According to SOGGA, Nb5WCo4 (P4/mmm) has an atomic volume of 14.2 Å³ per atom.
According to r2SCAN meta-GGA, CuGa₃Y₂Zn₄ (P-4m2, #115) has an atomic volume of 17.6 Å³ per atom.
According to PBE+U, Li₆O₆RbV (R-3m, #166) has an atomic volume of 9.9 Å³ per atom.
At the MACE-MPA-0 (machine-learned potential) level, GaMoTi₄ (P4/mcc, #124) shows an atomic volume of 17.1 Å³ per atom.
According to vdW-DF-cx, LuMg₂O₆W (R3, #146) has an atomic volume of 11.4 Å³ per atom.
According to MACE-MPA-0 (machine-learned potential), Ag₂AsCuS₄ (Aem2, #39) has an atomic volume of 21.4 Å³ per atom.
According to r2SCAN meta-GGA, CdSnO3 (R32) (R3 order with 75% unlike pairs) has an atomic volume of 12.9 Å³ per atom.
At the DFT-LDA level, Cd₃S₃SeZn (P4/mmm, #123) shows an atomic volume of 19.0 Å³ per atom.
According to HSE06 hybrid DFT, Au2CuPbSe4 (I-42m) has an atomic volume of 25.9 Å³ per atom.
At the HSE06 hybrid DFT level, TaNi2B4 (Immm) (at 1.5 GPa) shows an atomic volume of 8.5 Å³ per atom.
At the DFT-LDA level, Na2AlH5 (P4/mmm) (+1.2% biaxial strain in the (110) plane) shows an atomic volume of 11.4 Å³ per atom.
According to BEEF-vdW, CO (Pnma) (at 2 GPa) has an atomic volume of 18.1 Å³ per atom.
At the DFT-LDA level, FePTe (P2₁/c, #14) shows an atomic volume of 16.1 Å³ per atom.
According to r2SCAN meta-GGA, Ag₅AlPd₃ (Imm2, #44) (-1.2% isotropic strain within the (010) plane) has an atomic volume of 16.0 Å³ per atom.
According to r2SCAN-L, GeNi₃Ru₃Si₅ (P4mm, #99) has an atomic volume of 12.7 Å³ per atom.
According to GGA-PBEsol, In₂NiPd (P3m1, #156) has an atomic volume of 17.8 Å³ per atom.
At the r2SCAN meta-GGA level, CoNiRu₂Si₄Sr₄ (Aem2, #39) shows an atomic volume of 24.2 Å³ per atom.
At the r2SCAN+D4 level, CTe₂ (carbon ditelluride) (P4₂/mnm, #136) shows an atomic volume of 36.9 Å³ per atom.
At the PET-OMat-S (machine-learned potential) level, CoCu₂Ni₃ (P3m1, #156) shows an atomic volume of 11.1 Å³ per atom.
At the GGA-PBEsol level, BiO₂Sr₂Te₃Y (Cm, #8) (-1.2% isotropic strain within the (001) plane) shows an atomic volume of 26.5 Å³ per atom.
At the PET-OMat-S (machine-learned potential) level, AgCu₈In₃ (R3m, #160) shows an atomic volume of 14.8 Å³ per atom.
At the GGA-PBEsol level, 4H-zinc(II) sulfide (P6₃mc, #186) shows an atomic volume of 19.2 Å³ per atom. Experimentally, it has a volume of 19.81 Å³/atom (4-layer polytype, diffraction).
At the MACE-MPA-0 (machine-learned potential) level, Cd₂O₈SiSn₂ (C2/m, #12) shows an atomic volume of 13.4 Å³ per atom.
According to r2SCAN meta-GGA, Ta₂O₅ (tantalum(V) oxide) (C2/m, #12) (remark: doubtful: it relaxed to a cell whose proportions differ from the given one's by over 8%) has an atomic volume of 17.5 Å³ per atom. In experiments on Ta2O5 (Pmmm), the volume is 12.73 Å³/atom (diffraction).